Calculated properties

| crystal | space group | system | theory | remark | result | lab value |
|---|---|---|---|---|---|---|
| ZnBeSeTe | R3m | - | GGA-PBEsol | without LO-TO splitting | highest phonon wavenumber at q = 0 (without LO–TO splitting) 521 cm^-1 | - |
| Y₂Ge₂O₇ | C2/m | biaxially strained by -1% in the (001) plane | r²SCAN | - | cell volume per atom 14 A^3/atom | unstrained Y2Ge2O7 (P41212): volume 13.02 Å³/atom (diffraction) |
| Ir₂Zr₂Ca | I4/mmm | (001) biaxial strain, ε∥ = +3%, ε⊥ = 0 | rev-vdW-DF2 | - | calculated bandgap 0.0 eV | - |
| Al₂Ga₂PAs₃ | Amm2 | - | r²SCAN | - | cell volume per atom 22 A^3/atom | - |
| TiBaF₆ | Cmme | - | DFT-LDA | - | calculated bandgap 4.1 eV | - |
| V6RhGa | Pm-3 | - | PET-OMat-S (machine-learned potential) | - | polycrystalline P-wave velocity 6.335 km s⁻¹; shear sound speed (polycrystalline) 3.320 km s⁻¹; θD^el 462.6 K | - |
| rhombohedral AlLaO₃ | - | -1.2% uniaxial deformation along [1-100] | r²SCAN | - | cell volume per atom 11 A^3/atom | unstrained AlLaO3 (R-3c): volume 10.85 Å³/atom (diffraction) |
| Sn₃RuSr | I4mm | - | PET-OMat-S (machine-learned potential) | - | ΔHf -0.3 eV per atom | - |
| Sr2CuO3 | Immm | -1.2% biaxial strain in the (001) plane | GGA-PBEsol | - | cell volume per atom 14 A^3/atom | unstrained Sr2CuO3 (Immm): volume 14.54 Å³/atom (diffraction) |
| Mg₂AgCa₃ | P4/mmm | - | GGA-PBEsol | - | resistivity ρ at 300 K 13 μΩ-cm | - |
| KRhSe2 | R3m | +3% biaxial strain in the (0001) plane | PET-OMAD-S (machine-learned potential) | - | strain energy Es 14.05 meV per atom; half-trace of the in-plane stress tensor (compression negative) 3.328 GPa | - |
| ZnLa₂Si | Pmc2₁ | - | GGA-PBEsol | - | ΔHf -0.5 eV per atom | - |
| Ta2Co2Ir3Rh | Fmmm | - | r²SCAN | - | volumetric mass density 17.41 g cm⁻³; mean nearest-neighbour (NN) spacing 2.683 Å; lattice parameter a 7.510 Å; unit cell dimension b 7.669 Å; unit cell dimension c 7.678 Å; ⟨dNN⟩ (Co site, 12-fold coordination) 2.694 Å | - |
| chalcopyrite AlAgS₂ | - | - | GGA-PBEsol | without LO-TO splitting | highest phonon wavenumber at q = 0 (without LO–TO splitting) 435 cm^-1 | - |
| H₂SO₄ | C2/c | under 6 GPa | r2SCAN+D3(BJ) | - | calculated bandgap 7.4 eV | - |
| Rb2Mg2H4ClF | I4/mmm | - | GGA-PBEsol | - | mean electronic dielectric constant ε∞ 3.361; static refractive index n(0) averaged over directions 1.833; optical anisotropy Δn (ne − no) -0.083 | - |